Calculations on TaPtS3Se (space group Pm) with rVV10 yield a volume of 20.5 Å3/atom. Experiment gives Li (P63/mmc) a volume of 21.34 Å³/atom (78 K, diffraction). Calculations on hcp lithium metal (space group P6_3/mmc) with LDA yield a volume of 19.1 Å3/atom. With OFR2, we obtain for FrSrF3 (space group Pm-3m) a volume of 21.5 Å3/atom. With HSEsol, we obtain for Mg3RhGa2 (space group Immm) (remark: doubtful: it relaxed to a cell whose proportions differ from the given one's by over 8%) a volume of 17.6 Å3/atom. With HSE06, we obtain for BaIr2Pd (space group R3m) a volume of 23.0 Å3/atom. Calculations on Cs2Pd3Se4 (space group Fmmm) with r2SCAN yield a volume of 29.6 Å3/atom. Calculations on Ti6HfNb2In3 (space group Cmmm) ((001) plane strained biaxially by +2.4%) with PBEsol yield a volume of 18.5 Å3/atom. Calculations on Ga2Al2AsBi3 (space group P3m1) with r2SCAN+SOC yield a volume of 29.8 Å3/atom. With BEEF-vdW, we obtain for SnGe2 (space group P-3m1) ((0001) plane strained biaxially by -1%) a volume of 28.2 Å3/atom. With r2SCAN, we obtain for SrAg2GaAl (space group Imm2) a volume of 22.1 Å3/atom. Calculations on Hf3Nb5Ru4 (space group I4/mmm) (uniaxial strain ε = +1% along [001]) with SevenNet-l3i5 (machine-learned potential) yield a volume of 17.8 Å3/atom. With r2SCAN, we obtain for AuIn (space group P4/nmm) a volume of 21.9 Å3/atom. Calculations on hafnium diselenide (space group P2_1/c) with r2SCAN yield a volume of 23.3 Å3/atom. Calculations on Ag3PdNi (space group P2/m) (under 16 GPa) with EAM (force field) yield a volume of 14.1 Å3/atom. Calculations on MoNiCu2 (space group P4mm) with LDA yield a volume of 11.7 Å3/atom. With rVV10, we obtain for PtNO2F6 (space group Cmmm) a volume of 12.9 Å3/atom. Calculations on Mg2SeTe (space group I-42d) with LDA yield a volume of 28.6 Å3/atom. With SevenNet-l3i5 (machine-learned potential), we obtain for YCuSnSe2S (space group Cc) ((100) plane strained biaxially by +1.2%) a volume of 24.5 Å3/atom. With PET-OMat-S (machine-learned potential), we obtain for BaAu2Bi2 (space group P2_1/m) a volume of 29.8 Å3/atom. Calculations on GeAl2O4 (space group Ama2) with r2SCAN yield a volume of 13.7 Å3/atom. In the lab, unstrained Au (Fm-3m) shows a volume of 16.88 Å³/atom (293 K, diffraction). Calculations on Au (space group Fm-3m) (+3% uniaxial strain along [001]) with r2SCAN+SOC yield a volume of 17.4 Å3/atom. Calculations on In4NSb3 (space group P3m1) with LDA yield a volume of 28.6 Å3/atom. With HSE06, we obtain for CoGa2 (space group P4/mmm) a volume of 14.6 Å3/atom. Calculations on InAl4Sb4As (space group R3m) with MS2 yield a volume of 29.0 Å3/atom.